| crystal | symmetry | functional | cell volume per atom [A^3/atom] | lab value |
|---|---|---|---|---|
| cadmium zinc telluride (CdZn2Te3) | I-4m2 | PET-OMat-S (machine-learned potential) | 31.7 | - |
| diamond-cubic Ge | Fd-3m | Tersoff (force field) | 22.6 | volume = 22.64 Å³/atom (298 K, diffraction) |
| α-gallium | - | GGA-PBEsol | 19.1 | volume = 19.59 Å³/atom (diffraction) |
| delafossite CuInO2 | R-3m | WC | 13.9 | volume = 13.60 Å³/atom (diffraction) |